Simulation summary

Crystal	Space group	Case	measured	Method	Remark	Result
In4SbN3	P-43m	-	-	DFT (LDA)	-	volume 18.8 Å³ per atom
CdCo3O4	P3m1	-	-	PET-OMat-S (machine-learned potential)	not the ground state	bulk modulus 113 GPa
Sc2PBr2Cl	Pmmm	-2% biaxial strain in the (010) plane	-	DFT-PBE	-	longest distance from Cl to its first shell of neighbours 2.538 Å; strain normal to the (010) plane 0.558 %
Sc2GaAl3N6	Cm	-	-	MACE-MPA-0 (machine-learned potential)	-	volume 9.8 Å³ per atom
lead iron tantalate (Pb$_{2}$FeTaO$_{6}$)	No. 25	(010) biaxial strain, ε = -1%	-	PET-OMat-S (machine-learned potential)	not the ground state	energy relative to the unstrained cell 1.962 meV/atom; mean in-plane stress, positive in tension -2.468 GPa
InBCO	-	nanosheet	-	DFT-PBEsol	doubtful	ionization potential 7.36 eV
ordered In$_{0.5}$Ga$_{0.5}$S$_{0.5}$Se$_{0.5}$	No. 187	-2% [0001] uniaxial strain	-	SevenNet-0+D3(BJ) (machine-learned potential)	-	volume 25.4 Å³ per atom
ordered ZnSn$_{0.5}$Ge$_{0.5}$N$_{2}$	No. 7	+0.75% [001] uniaxial strain	-	DFT-PBE	-	lattice constant a 5.393 Å; lattice constant b 6.653 Å; lattice constant c 5.742 Å; density 6.096 g/cm³; mean distance to the nearest neighbour 1.971 Å; shortest distance from N to its first shell of neighbours 1.882 Å
TiV4Si3	I4/mcm	+3% biaxial strain in the (001) plane	-	DFT-PBE	-	lattice constant a 9.826 Å; lattice constant c 4.642 Å; density 4.978 g/cm³; mean distance to the nearest neighbour 2.494 Å; shortest distance from Ti to its first shell of neighbours 2.321 Å; longest distance from Ti to its first shell of neighbours 2.644 Å
ordered GaAs$_{0.25}$Sb$_{0.75}$	No. 38	Amm2 ordering, 42% unlike pairs	-	DFT-r2SCAN	-	density 5.462 g/cm³; mean distance to the nearest neighbour 2.562 Å; lattice constant a 4.262 Å; lattice constant b 8.523 Å; lattice constant c 12.04 Å
rock-salt rubidium fluoride	-	(110) biaxial strain, ε = -1%	unstrained RbF (Fm-3m): highest zone-centre phonon 156 cm⁻¹ (far-infrared reflection)	DFT-PBE	without LO-TO splitting	top optical phonon 145 cm⁻¹
K2NaCl3	P-3m1	P3m1 order with 17% unlike pairs	-	DFT-PBE	-	volume 29.1 Å³ per atom
Ag$_{2}$Pt$_{3}$Ru$_{5}$	No. 65	+3% [100] uniaxial strain	-	DFT-PBE	-	longest distance from Pt to its first shell of neighbours 2.807 Å; mean transverse strain -0.985 %
Co$_{3}$Ti$_{3}$GeSi$_{2}$	No. 189	at a pressure of 12 GPa	-	PW91	-	density of states within about 0.2 eV of the Fermi level 0.697 states/eV per atom
rubidium chloride (RbCl)	No. 225	with the lattice vectors of KCl	-	DFT-PBE	doubtful	hole mass (harmonic mean over directions) 1.380 m_e
Cr$_{3}$LuSr$_{2}$O$_{8}$	No. 123	-	-	DFT-r2SCAN	-	largest spin moment on one atom 2.710 μB
BiSbTe$_{3}$	No. 8	-	-	PBE+D3(BJ)	-	volume 31.8 Å³ per atom
GeSi$_{2}$O$_{6}$	No. 5	(001) biaxial strain, ε = +1.5%	-	PBE0@PBE	-	theoretical smallest direct gap 7.420 eV
PbMnO$_{3}$	No. 167	at a pressure of 2.5 GPa	-	DFT-r2SCAN	-	net moment 0.61 μB per atom
TiCu$_{2}$Pt	No. 216	-	-	SevenNet-0 (machine-learned potential)	without LO-TO splitting	top optical phonon 166 cm⁻¹
Al4P3As	R3m	-	-	BLYP	-	energy of formation -0.86 eV per atom
Ba2CaTi3O9	P-3m1	-	-	DFT-PBEsol	doubtful	hole mass (harmonic mean over directions) 1.154 m_e
NiAuMg2	P4/mmm	-0.5% biaxial strain in the (110) plane	-	optB86b-vdW	-	theoretical band gap 0.00 eV
ZrSiC$_{2}$	No. 156	-	-	DFT-PBEsol	-	density 4.518 g/cm³; mean distance to the nearest neighbour 1.988 Å; lattice constant a 3.300 Å; lattice constant c 11.17 Å; mean distance from the Zr site to its 4 nearest neighbours 2.136 Å
ordered AlSb$_{0.5}$As$_{0.5}$	No. 216	-	-	DFT (LDA)	doubtful: it includes the strain energy of another functional's geometry	energy of formation -0.29 eV per atom
MnCdSeTe	No. 8	(001) biaxial strain, ε = -1%	-	DFT-PBEsol	-	largest spin moment on one atom 4.304 μB; energy relative to the unstrained cell 1.276 meV/atom; mean in-plane stress, positive in tension -0.678 GPa
Li2NbBiO6	R3	R3 order with 46% unlike pairs	-	DFT-HSE06	-	theoretical band gap 2.83 eV
CaH$_{2}$O$_{2}$	-	nanosheet, biaxially strained in plane by +1.5%	-	DFT-PBE	-	electron affinity 1.24 eV
NbTiSr$_{2}$O$_{6}$	No. 123	applied [110]–[001] shear of +2.25%	-	DFT-PBEsol	-	density of states within about 0.2 eV of the Fermi level 0.208 states/eV per atom; energy relative to the unstrained cell 1.704 meV/atom; shear stress 1.956 GPa
B4P3N	P-43m	-	-	SevenNet-l3i5 (machine-learned potential)	-	bulk modulus 158 GPa
spinel zinc chromite	-	-	-	DFT-r2SCAN	not the ground state	net moment 0.86 μB per atom
In2PAs	P-4m2	+2% uniaxial strain along [001]	-	DFT-r2SCAN	-	volume 27.2 Å³ per atom